Simulation summary

| Formula | Symmetry | System | Method | Remark | CBM effective mass [m_0] | observed |
|---|---|---|---|---|---|---|
| cubic ZrO2 | - | - | PBE | - | 0.78 | - |
| WSSe | - | sheet | GFN1-xTB (tight binding) | - | 0.44 | - |
| Pb2HfTiO6 | R3m | +1% biaxial strain in the (11-20) plane | GLLB-SC | - | 1.36 | - |
| SnSi5Ge6 | P-4m2, no. 115 | - | PBE | - | 0.30 | - |
| SnGe3Si2N8 | Pm, no. 6 | under +6.75% shear between [001] and [010] | r²SCAN+rVV10 | - | 0.31 | - |
| TiP2S6 | Fdd2, no. 43 | - | PBEsol | doubtful | 2.10 | - |
| GeSiO4 | Cc, no. 9 | - | PBEsol | - | 0.53 | - |
| BiTeCl | P63mc, no. 186 | uniaxial strain ∥ [0001]: +0.75% | r²SCAN+D3(BJ) | - | 0.21 | BiTeCl (P63mc): electron mass 0.2 m_e (doped, in the basal plane, Shubnikov-de Haas oscillations) |
| RbReO4 | I41/a | - | PBE | - | 2.54 | - |
| W2Mo2S7Se | - | sheet | GFN1-xTB (tight binding) | - | 0.50 | - |
| In3GaO6 | R3, no. 146 | (0001)-plane biaxial strain: +2%, cell clamped out of plane | r²SCAN | - | 0.18 | - |
| ScPb2TaO6 | Pmm2 | - | PBEsol | - | 0.32 | - |
| TiSn3S8 | R-3m, no. 166 | lattice parameters set to ZrSn3S8 values | PW91 | - | 0.60 | - |
| CdPb3O4 | - | sheet | RPBE | - | 0.58 | - |
| TlMnF3 | Pm-3m | +1.5% uniaxial strain along [001] | PBE | doubtful | 0.50 | - |
| Zn2SeTe | P3m1 | -3.6% uniaxial strain along [0001], other dimensions held | PBE+D3(BJ) | - | 0.12 | - |